LaFe2Si2 (I4/mmm): calculated and measured properties

### Lattice constant c
| source | value | notes |
|---|---|---|
| GGA-PBE | 9.921 Å | calculated |
| GGA-PBEsol | 9.786 Å | calculated |
| expt. | 10.163 Å | powder X-ray diffraction |
| expt. | 10.14 Å | X-ray diffraction |

### Lattice constant a
| source | value | notes |
|---|---|---|
| GGA-PBEsol | 4.009 Å | calculated |
| GGA-PBE | 4.055 Å | calculated |
| expt. | 4.059 Å | powder X-ray diffraction |
| expt. | 4.042 Å | X-ray diffraction |